DFT results

- Ba2AlAu in Amm2: r²SCAN DOS near E_F (about ±0.2 eV) 0.688 states/eV per atom, Fermi-surface average of v_F 3.356 10⁵ m/s, orientationally averaged unscreened plasma frequency 2.685 eV, (ρλ)_avg over directions 26.33 10⁻¹⁶ Ω m²
- MgLu2GeO6 in R3, +2.4% biaxial strain in the (0001) plane, other dimensions held: HSE06 calculated E_g (direct) 5.467 eV
- ordered MoS0.5Se0.5Te in R3m: HSE06 calculated band-gap energy 0.88 eV
- MnTlSn in I4mm: GGA-PBEsol formation energy per atom 0.34 eV atom⁻¹
- K2PtTe2 in Immm: GGA-PBEsol wavenumber of the lowest-lying optical phonon at the Brillouin zone centre (negative if imaginary) 46.65 cm-1, direction-averaged optical dielectric constant 7.441, n_avg (long-wavelength limit, mean over directions) 2.728
- copper(I) hexafluorophosphate in Fm-3m: GGA-PBEsol (remark: doubtful) direction-averaged optical dielectric constant 2.400, n_avg (long-wavelength limit, mean over directions) 1.549
- ZnPd2In in Fm-3m: BEEF-vdW wavenumber of the lowest-lying optical phonon at the Brillouin zone centre (negative if imaginary) 104.3 cm-1
- delafossite CuAlO2 in R-3m: r²SCAN formation energy per atom -2.34 eV atom⁻¹
- ordered PbS0.6Se0.4 in R-3m: r²SCAN wavenumber of the lowest-lying optical phonon at the Brillouin zone centre (negative if imaginary) 23.72 cm-1
- K2LiAgThO4 in Cm: HSE06 calculated band-gap energy 3.75 eV
- Mg2Zn4Se5Te in P3m1: r2SCAN+SOC m_e* 0.15 m_e
- MgLaZnIn2 in I4mm: GGA-PBEsol DOS near E_F (about ±0.2 eV) 0.297 states/eV per atom, modulus of rigidity (Hill average) 32.39 GPa, polycrystalline Young's modulus (Hill) 81.56 GPa, elastic constant C11 90.96 GPa, elastic constant C12 33.48 GPa, elastic constant C13 45.20 GPa
- KMgSb in P4/nmm: AM05 average volume per atom 31.9 Å³/atom [experimental value: volume 31.65 Å³/atom (diffraction)]
- Ti3Ni2Ga in P4/mmm: HSE06 average volume per atom 14.1 Å³/atom
- Cu3RhAl4 in Cmmm: SCAN (remark: doubtful: it includes the strain energy of another functional's geometry) formation energy per atom -0.60 eV atom⁻¹
- Ca2P in R-3m: r2SCAN+D3(BJ) DOS near E_F (about ±0.4 eV) 0.470 states/eV per atom, highest Γ-point phonon frequency of the simulation cell 296.8 cm-1
- strontium peroxide in Cmcm, +2.25% uniaxial strain along [001]: r2SCAN+D3(BJ) (remark: without LO-TO splitting) maximum zone-center phonon frequency (no LO-TO splitting) 894 cm-1 [experimental value: unstrained SrO2 (I4/mmm): highest zone-centre phonon 865 cm⁻¹ (powder, Raman)]
- ordered Si0.75Ge0.25SSe in P1: LDA m_e* 0.80 m_e
- BeCd3TeS3 in R3m, on the lattice of BeHg3TeS3: evGW0@r2SCAN calculated E_g (direct) 2.231 eV
- Cd2Hg5Te7 in R3m: PBEsol+D3(BJ) calculated band-gap energy 0.00 eV
- VIr3 in Pm-3m: PET-OMAD-S (machine-learned potential) average volume per atom 13.6 Å³/atom [experimental value: volume 13.83 Å³/atom (diffraction)]
- MgAs2P2 in P21/c: HSE06 formation energy per atom -0.31 eV atom⁻¹
- YTi2Rh3 in P4/mmm: PET-OMAD-S (machine-learned potential) wavenumber of the lowest-lying optical phonon at the Brillouin zone centre (negative if imaginary) -40.13 cm-1
- Tl2Pb2S3 in C2/m: mBEEF (remark: doubtful: it includes the strain energy of another functional's geometry) formation energy per atom -0.46 eV atom⁻¹